Calculated properties

We ran DFT-PBE on CdZrO3 (R32) and found that its elastic stiffness constant C33 is 185.5 GPa, its elastic stiffness constant C44 is 34.54 GPa, its Poisson's ratio from the Hill-averaged bulk and shear moduli is 0.369, its polycrystalline P-wave velocity is 5.499 km/s, its transverse sound velocity v_t of the polycrystalline aggregate is 2.502 km/s and its Θ_D (elastic) is 350.6 K. When K₂HgO₂ (I4/mmm, No. 139) is calculated with DFT-PBEsol, the lattice parameter a is 3.892 Å, the lattice parameter c is 13.95 Å, the D_calc is 4.886 g/cm³, the average distance from each atom to its closest neighbor is 2.239 Å and the minimum distance between any two atoms is 1.980 Å. As measured, it has a = 3.928, c = 13.88 Å (diffraction).